Simulation summary

Ir2CuZn in C2/m was studied in LDA, where its computed energy gap equals 0.00 eV.

delafossite silver aluminate in R-3m was studied in DD-RSH-CAM, where its computed direct band gap equals 5.295 eV.

Within r2SCAN, LiNbO3-type zinc metagermanate (-2% uniaxial strain along [11-20]) is found to have a static εr of 17.3.

Within MACE-MPA-0+D3(BJ) (machine-learned potential), Ga3P2As in P3m1 (-1.5% biaxial strain in the (0001) plane) is found to have an atomic volume of 20.7 Å³/atom.

Within GW (G0W0@r²SCAN), Li2Ba2ZrS5 in C2/m (+1% biaxial strain in the (001) plane) is found to have a computed energy gap of 2.35 eV.

GaAgSSe in I2_12_12_1 was studied in WC, where its computed direct band gap equals 0.695 eV. In the lab, GaAgSSe (alloy, I-42d) shows a band gap of 2.33 eV (nanostructure, UV-vis absorption edge extrapolation).

Within PBE0, AuLaMgP2 in P3m1 is found to have a computed energy gap of 1.47 eV.

Within r2SCAN, WV4C4 in I4/m is found to have a DOS within ~0.2 eV of EF of 0.480 states/eV per atom.

Within PET-OMAD-S (machine-learned potential), InZnAgCu in F-43m is found to have a wavenumber of the lowest-lying optical phonon at the Brillouin zone centre (negative if imaginary) of 87.78 cm^-1.

Within PBEsol, vacancy-ordered double perovskite Rb2SnCl6 in Fm-3m is found to have a static εr of 7.8.

Within r2SCAN, Al5PtTi in P4/mmm is found to have a heat of formation of -0.59 eV atom⁻¹.

Within PBEsol, Fe2Sr2OS2Cl2 in I4/mmm is found to have a wavenumber of the lowest-lying optical phonon at the Brillouin zone centre (negative if imaginary) of -49.99 cm^-1.

Within PET-OMat-S (machine-learned potential), CuAu-ordered AlGaN2 in P-4m2 (at 6 GPa) is found to have an average κL at room temperature of 152.8 W/(m·K), a lattice thermal conductivity κ⊥ (normal to c) at room temperature of 169.6 W/(m·K), a c-axis lattice thermal conductivity at room temperature of 119.0 W/(m·K) and a κl,avg (300 K, no isotope scattering) of 165.4 W/(m·K).

CuNi2Nb in P4/mmm (on the lattice of NbIr2Cu) was studied in LDA, where its DOS within ~0.2 eV of EF equals 2.294 states/eV per atom, its average vF equals 1.361 10⁵ m/s, its degree of spin polarisation around EF equals 9.51 % and its max. atomic spin moment ms equals 0.197 μB.

Within PBEsol, InYSe2 in R-3m is found to have a hole effective mass mh* harmonically averaged over directions of 0.186 m_0, a Hill shear modulus of 25.47 GPa, an aggregate Young's modulus Y (VRH) of 63.73 GPa, an elastic stiffness constant C11 of 74.56 GPa and an elastic stiffness constant C12 of 19.99 GPa.

TaZrCo4Si4 in Cmmm (-1.6% biaxial strain in the (001) plane) was studied in r2SCAN, where its atomic volume equals 12.6 Å³/atom.